DFT results

When Ru in Fm-3m is calculated with DFT-LDA, the C44 is 275.0 GPa, the VRH Poisson's ratio is 0.260, the vL (polycrystal) is 7.080 km s⁻¹, the shear sound speed (polycrystalline) is 4.035 km s⁻¹ and the θD^el is 565.1 K. As measured, Ru (P63/mmc) has a Poisson's ratio of 0.245 (single crystal, Hill average of measured single-crystal constants) and a Debye temperature of 600 K (0 K). As measured, Ru (hcp, P63/mmc) has a longitudinal speed of sound of 6530 m/s (293 K) and a transverse speed of sound of 3740 m/s.
When BiSbSTe2 in R3m is calculated with MACE-MPA-0+D3(BJ) (machine-learned potential), the C44 is 23.13 GPa and the VRH Poisson's ratio is 0.268.
When SnGeBi2Te5 in R3m is calculated with DFT-LDA, the C44 is 14.04 GPa.
We ran GGA-PBE on the Au-Al compound Au3Al in Pm-3m (lattice fixed to that of Au3Mg) and found that its C44 is 26.99 GPa, its VRH Poisson's ratio is 0.422, its vL (polycrystal) is 3.092 km s⁻¹, its shear sound speed (polycrystalline) is 1.133 km s⁻¹ and its θD^el is 146.2 K.